Calculated properties

| Formula | Space group | Case | Theory | Remark | Result | measured |
|---|---|---|---|---|---|---|
| Sc3Rh3FeCo2Cd3 | #44 | - | PET-OMat-S (machine-learned potential) | - | ΔHf -0.25 eV per atom | - |
| scheelite-type CaWO4 | - | - | r²SCAN | - | mass density 6.135 g/cc; avg. NN distance rNN 1.897 Å; cell parameter a 5.243 Å; c lattice constant 11.34 Å; average Ca-site bond length (8 nearest neighbors) 2.453 Å | density = 6.06 g/cm³ (scheelite, 298 K), a = 5.242, c = 11.372 Å (scheelite, 298 K, X-ray diffraction) |
| SrMg2Cu2 | #69 | - | AM05 | - | DOS within ~0.4 eV of EF 0.530 states/eV per atom | - |
| YLiSTe | #166 | - | GGA-PBEsol | - | elastic tensor component C13 34.19 GPa; elastic tensor component C33 74.43 GPa; elastic tensor component C44 26.93 GPa; polycrystalline Poisson's ratio ν (Hill average) 0.323; isotropic aggregate VP 4.162 km s⁻¹; transverse acoustic velocity vT in polycrystalline form 2.127 km s⁻¹ | - |
| Cd5Al3 | #123 | - | MS-B86bl | - | DOS within ~0.2 eV of EF 0.330 states/eV per atom | - |
| Sc4RhIn | #123 | - | HSE | - | net magnetic moment μ 0.44 μB/atom | - |
| Ga4AlP5 | #82 | - | LDA | - | reciprocal of the direction-averaged inverse hole effective mass 0.236 m₀ | - |
| Li2Ta2SeS3 | #156 | - | HSE | - | calculated direct band gap 1.765 eV | - |
| chlorargyrite (AgCl) | - | under uniaxial strain of -1.6% in the [111] direction | RS-DDH | - | calculated energy band gap 2.86 eV | unstrained AgCl (Fm-3m): band gap = 3.25 eV (4.2 K, optical absorption) |
| Hf2Pt3Al | #166 | - | HSE | without LO-TO splitting | ω_max(Γ) 383 cm-1 | - |
| BiSbTe3 | #11 | - | DD-RSH-CAM | - | calculated energy band gap 0.72 eV | - |
| In3GaN2As2 | #8 | (010) in-plane biaxial strain of +1% | r²SCAN | - | largest N–ligand distance in the first coordination shell 2.264 Å; εzz (z normal to the (010) plane) -0.697 % | - |
| Cu2ZnSiSe2Te2 | #42 | under uniaxial strain of +2% in the [001] direction | LDA (VWN) | - | calculated energy band gap 0.00 eV | - |
| Tl2Ga2S3Te | P3m1 | at 0.5 GPa | HISS | - | calculated energy band gap 0.92 eV | - |
| Mn2GaSi | #123 | using the Mn2AlSi cell parameters | LDA+SOC | - | net magnetic moment μ 0.58 μB/atom | - |
| ZnPd5Al4 | #123 | - | r²SCAN | - | ΔHf -0.84 eV per atom | - |
| BeZn3Se4 | #215 | - | r²SCAN | - | cell parameter a 5.540 Å; mass density 5.088 g/cc; avg. NN distance rNN 2.336 Å; avg. distance from Zn to its 4 NNs 2.444 Å | - |
| Ir5RhSi4 | #12 | +3.6% (001) biaxial strain, out-of-plane dimension fixed | optB88-vdW | - | DOS within ~0.2 eV of EF 0.249 states/eV per atom | - |
| Hg4At3Br5 | #8 | - | PET-MAD-S 1.6+D3(BJ) (machine-learned potential) | - | bulk modulus B 10 GPa | - |
| CuIn3Sb2S2 | #115 | - | GGA-PBEsol | without LO-TO splitting | ω_max(Γ) 263 cm-1 | - |
| Cu4SSeTe2 | #156 | (10-10) in-plane biaxial strain of +1% | optB88-vdW | - | DOS within ~0.2 eV of EF 0.742 states/eV per atom | - |
| HfNb2N | #129 | - | r²SCAN | without LO-TO splitting | ω_max(Γ) 548 cm-1 | - |
| CaSnCl4 | #12 | using the CaSnBr4 cell parameters | LDA | - | frequency of the lowest Γ-point optical mode (negative values denote imaginary frequencies) 37.39 cm-1 | - |
| SrLaNaSSe2 | #63 | - | HSE | - | mass density 4.414 g/cc; avg. NN distance rNN 2.785 Å; cell parameter a 4.394 Å; cell parameter along the b axis 13.84 Å; c lattice constant 10.88 Å; average Na-site bond length (4 nearest neighbors) 2.667 Å | - |